First-principles data

zincblende CdS, -3.6% isotropic strain within the (001) plane / HSE06@PBE / calculated smallest direct gap: 1.965 eV; vs measured: unstrained CdS (sphalerite, F-43m): band gap 2.42 eV (298 K)
cuprite Cu2O, -1.5% isotropic strain within the (001) plane / GW (G0W0 from LDA) / calculated smallest direct gap: 1.355 eV; vs measured: unstrained Cu2O (Pn-3m): band gap 2.17 eV (0 K, direct)
ZnTe (F-43m) / HSE06@PBE / calculated smallest direct gap: 2.254 eV; vs measured: band gap 2.26 eV
rocksalt SrSe (Fm-3m, #225), applied [001]–[110] shear of +6.75% / HSE06@PBE / calculated smallest direct gap: 3.551 eV; vs measured: unstrained SrSe (NaCl type, Fm-3m): smallest direct gap 4.47 eV (single crystal, 2 K, direct gap at X point)
rocksalt BaO / B3LYP / calculated smallest direct gap: 3.696 eV; vs measured: smallest direct gap 3.98 eV (NaCl type, single crystal, 2 K, direct gap at X point)
2H-SiC (P63mc, #186), -1.5% isotropic strain within the (10-10) plane / GFN1-xTB (tight binding) / calculated smallest direct gap: 4.259 eV; vs measured: unstrained SiC (cubic, F-43m): smallest direct gap 6.0 eV (300 K)
hexagonal CsO (P63/mmc, #194) / HSE06@PBE / calculated smallest direct gap: 3.940 eV
GaAlAs2 (P3m1), at 2 GPa / GW (G0W0 from PBE) / calculated smallest direct gap: 1.648 eV
tetragonal B2NAs (P-4m2, #115), +2% isotropic strain within the (001) plane / HSE06 / calculated smallest direct gap: 0.839 eV
rhombohedral MgGeSe3 (R-3, #148) / SCAN (remark: doubtful: the gap is so narrow that the bands may be crossed or inverted) / calculated smallest direct gap: 0.333 eV
Li2SiO3 (Cmc21) / r²SCAN / calculated smallest direct gap: 6.303 eV
matlockite-type BaFCl (P4/nmm) / GGA-PBE / calculated smallest direct gap: 5.445 eV
rhombohedral In3BN4 (R-3m, #166) / PBE0 / calculated smallest direct gap: 2.123 eV
cubic BAs (F-43m), +0.75% biaxial strain in the (001) plane / PBE+D3 / calculated smallest direct gap: 3.135 eV; vs measured: unstrained BAs (F-43m): smallest direct gap 4.12 eV (298 K, ellipsometry)
half-Heusler TaFeSb (F-43m) / HSE06 / calculated smallest direct gap: 2.468 eV
trigonal Zn2SrAs2 (P-3m1, #164) / HSE06@PBE / calculated smallest direct gap: 1.095 eV
cubic TaKO3, -2.4% isotropic strain within the (001) plane / HSE06@PBE / calculated smallest direct gap: 4.562 eV; vs measured: unstrained TaKO3 (Pm-3m): smallest direct gap 4.15 eV (295 K, spectroscopic ellipsometry)
hexagonal diamond Si, pressure: 4 GPa / GW (G0W0 from PBE) / calculated smallest direct gap: 1.760 eV; vs measured: Si (Fd-3m) at ambient pressure: smallest direct gap 3.4 eV (300 K)
α-Li2O, +2% (001) biaxial strain, out-of-plane dimension fixed / HSE06 / calculated smallest direct gap: 6.773 eV
B3 AlAs, pressure: 8 GPa / PBE+rVV10L / calculated smallest direct gap: 2.552 eV; vs measured: AlAs (zincblende, F-43m) at ambient pressure: smallest direct gap 2.95 eV (300 K)
cubic SrTe (Fm-3m, #225), lattice fixed to that of BaTe / GW (G0W0 from PBE) / calculated smallest direct gap: 3.452 eV; vs measured: unstrained SrTe (Fm-3m): smallest direct gap 3.6 eV (optical spectroscopy)
B1 MgTe / GW (G0W0 from PBE) / calculated smallest direct gap: 3.179 eV; vs measured: MgTe (F-43m): band gap 3.67 eV (2 K)
LiF (Fm-3m), at 12 GPa / HSE06 / calculated smallest direct gap: 12.92 eV; vs measured: LiF (rock-salt, Fm-3m) at ambient pressure: band gap 14.0 eV (approximate)
orthorhombic GaInBN3 (Imm2, #44) / HSE06 / calculated smallest direct gap: 2.277 eV
rhombohedral ZnHgS2 (R3m, #160) / WC / calculated smallest direct gap: 0.322 eV
tetragonal ZnMgO2 (P4/mmm, #123), applied [001]–[100] shear of +4.5% / GW (G0W0 from PBE) / calculated smallest direct gap: 4.258 eV; vs measured: ZnMgO2 (alloy, P63mc): band gap 4.5 eV (film)
rocksalt CaS / HSE06@PBE / calculated smallest direct gap: 4.417 eV; vs measured: smallest direct gap 5.3 eV
w-BN (P63mc), at 8 GPa / HSE06@PBE / calculated smallest direct gap: 10.09 eV; vs measured: BN (hexagonal layered, P63/mmc): smallest direct gap 6.36 eV (film, 300 K, photocurrent excitation spectroscopy)
tetragonal LiKSe (P4/nmm, #129), +1.5% isotropic strain within the (110) plane / GW (G0W0 from PBEsol) / calculated smallest direct gap: 4.082 eV
cubic Al3InAs4 (P-43m, #215) / HSE06+D3(BJ) / calculated smallest direct gap: 2.189 eV
t-ZrO2, pressure: 2.5 GPa / GGA-PBEsol / calculated smallest direct gap: 4.132 eV; vs measured: ZrO2 (tetragonal, P42/nmc): smallest direct gap 5.87 eV (film, nanostructure, 5 nm layers in Al2O3 nanolaminate, Al2O3 absorption subtracted, optical transmission and reflection)
monoclinic SnO2 (Cc, #9) / HSE06@PBE / calculated smallest direct gap: 3.933 eV; vs measured: SnO2 (P42/mnm): band gap 3.5 eV (approximate)